Calculated properties

Compound; Symmetry; System; observed; Method; Remark; Result
triclinic PtS2Cl6; P-1, No. 2; 8 GPa; -; HSE06+D3(BJ); -; volume 19.4 Å³ per atom
trigonal zinc silicon nitride; P3m1, No. 156; -; -; DFT-PBEsol; -; mean electron effective mass 0.24 electron masses
1T-titanium disulfide; -; +3.6% [1-100]/[11-20] shear strain; -; r2SCAN+D3(BJ); -; lowest optical phonon at the zone centre (negative if imaginary) 135.1 cm⁻¹
TiW; Cmm2; -; -; DFT-PBEsol; -; volume 15.9 Å³ per atom
hexagonal CuRbSe; P-6m2, No. 187; -; -; vdW-DF; -; "shear modulus (Hill average) 21.56 GPa; Young's modulus (Hill average) 53.41 GPa; elastic constant C11 72.74 GPa; elastic constant C12 24.40 GPa; elastic constant C13 15.59 GPa"
stannite copper zinc germanium selenide; I-42m, No. 121; +3.6% [001]/[100] shear strain; unstrained Cu2ZnGeSe4 (tetragonal): band gap = 1.63 eV; hybrid DFT (HSE06); -; computed band gap 0.88 eV
tetragonal Al4Ir6VTa; I4/mmm, No. 139; +2.4% axial strain in the [001] direction; -; SevenNet-0 (machine-learned potential); without LO-TO splitting; highest zone-center phonon frequency 371 cm⁻¹
BeGaAlSe4; I-4; -; -; DFT (LDA); -; formation energy -0.73 eV per atom
Cd3ZnTe4; Amm2; -1.5% uniaxial strain along [100]; -; PBE0-1/3; -; "computed smallest direct gap 2.707 eV; energy relative to the unstrained cell 1.119 meV/atom; uniaxial stress, positive in tension -0.718 GPa"
B2 RuAl; Pm-3m; -; -; LAK; -; density of states within about 0.4 eV of the Fermi level 0.772 states/eV per atom
K2NiF4-type ZrBa2O4; -; -; -; GW (G0W0 from PBEsol); -; computed band gap 4.73 eV
tetragonal Cu3MoTi4; P4/mmm, No. 123; -; -; MACE-MPA-0 (machine-learned potential); -; "elastic constant C44 55.00 GPa; Poisson's ratio (Hill average) 0.342; longitudinal speed of sound in a polycrystal 5.302 km/s; transverse speed of sound in a polycrystal 2.598 km/s; elastic Debye temperature 352.9 K"
Cu; Fm-3m; -; plasma energy = 8.88 eV (Drude fit to measured dielectric function); AM05; -; "density of states within about 0.2 eV of the Fermi level 0.296 states/eV per atom; mean Fermi velocity 10.96 10⁵ m/s; Drude plasma energy (mean over directions) 9.110 eV; resistivity times mean free path, ρλ (mean over directions) 6.539 10⁻¹⁶ Ω m²"
hexagonal AlTa3C2; P63/mmc, No. 194; +1.5% axial strain in the [0001] direction; unstrained AlTa3C2 (P63/mmc): a = 3.09, c = 19.16 Å, density = 12.2 g/cm³ (theoretical density from lattice parameters); DFT (r2SCAN); -; "lattice constant a 3.077 Å; lattice constant c 19.49 Å; density 12.34 g/cm³; mean distance to the nearest neighbour 2.310 Å; shortest distance from Ta to its first shell of neighbours 2.190 Å; longest distance from Ta to its first shell of neighbours 2.214 Å"
tetragonal SnAg2BeS4; I-4, No. 82; -; -; PET-OMat-S (machine-learned potential); -; "shear modulus (Hill average) 20.93 GPa; Young's modulus (Hill average) 56.24 GPa; elastic constant C11 82.27 GPa; elastic constant C12 52.97 GPa; elastic constant C13 49.76 GPa; elastic constant C33 72.32 GPa"
rhombohedral GaCuSrBa; R3m, No. 160; -; -; HSEsol; -; computed band gap 0.00 eV
Cs3RbCu2As2; Pm; -; -; vdW-DF3-opt1; -; mean electron effective mass 0.39 electron masses
monoclinic W5Sc; P2/m, No. 10; -; -; WC; -; density of states within about 0.4 eV of the Fermi level 0.680 states/eV per atom
tetragonal AuLiCs2F6; I4/mmm, No. 139; -; -; r2SCAN+D3(BJ); -; "lowest optical phonon at the zone centre (negative if imaginary) 63.39 cm⁻¹; mean electronic relative permittivity 2.616; long-wavelength refractive index (mean over directions) 1.618; birefringence (extraordinary less ordinary index) -0.114"
cubic ordered Nb0.75Ta0.25; Fm-3m, No. 225; -; -; SOGGA; -; "density of states within about 0.2 eV of the Fermi level 1.419 states/eV per atom; mean Fermi velocity 5.416 10⁵ m/s; Drude plasma energy (mean over directions) 9.173 eV; resistivity times mean free path, ρλ (mean over directions) 3.983 10⁻¹⁶ Ω m²"
Cs2CoS2F; P-3m1; +2.25% uniaxial strain along [0001], other dimensions held; -; hybrid DFT (HSE06); -; computed band gap 2.24 eV
tetragonal Al6Cu2RhPt3; I4mm, No. 107; -; -; hybrid DFT (HSE06); -; computed band gap 0.00 eV
monoclinic Li3POSe3; Cm, No. 8; -; -; DD-PBE0; -; computed band gap 3.75 eV
orthorhombic Au5Ag3; Amm2, No. 38; -; -; MACE-MPA-0 (machine-learned potential); -; lowest optical phonon at the zone centre (negative if imaginary) 46.07 cm⁻¹
monoclinic Ca6SSe3Te2; C2/m, No. 12; -; -; MS-PBEl; doubtful: it includes the strain energy of another functional's geometry; formation energy -1.94 eV per atom
rhombohedral LaAlO3; R-3c; +2.4% uniaxial strain along [1-100]; unstrained LaAlO3 (R-3c): refractive index = 2 (at 1240 nm, spectroscopic ellipsometry); HSE06+BSE; -; refractive index at 589 nm with excitons 2.155
Cu2CdO4; I41/amd; -; -; DFT (r2SCAN); without LO-TO splitting; highest zone-center phonon frequency 671 cm⁻¹
tetragonal AlZnCa4; P4/mmm, No. 123; -; -; PET-OMat-S (machine-learned potential); without LO-TO splitting; highest zone-center phonon frequency 203 cm⁻¹
orthorhombic Zn3Si; Pmm2, No. 25; -; -; hybrid DFT (HSE06); -; volume 15.7 Å³ per atom
monoclinic lead metaniobate; C2/m, No. 12; -3% biaxial strain parallel to (001); -; hybrid DFT (HSE06); without LO-TO splitting; highest zone-center phonon frequency 865 cm⁻¹
trigonal ordered Hf0.5Ti1.5Ga; P-3m1, No. 164; -; -; DFT-PBEsol; -; volume 16.3 Å³ per atom
tetragonal beryllium telluride; P42/mnm, No. 136; -2% axial strain in the [110] direction; "unstrained BeTe (F-43m): refractive index = 2.65 (at 589 nm); unstrained BeTe (zinc blende, F-43m): electronic permittivity = 7 (298 K, infrared reflection)"; DFT (r2SCAN); -; "lowest optical phonon at the zone centre (negative if imaginary) 21.81 cm⁻¹; mean electronic relative permittivity 6.555; long-wavelength refractive index (mean over directions) 2.560"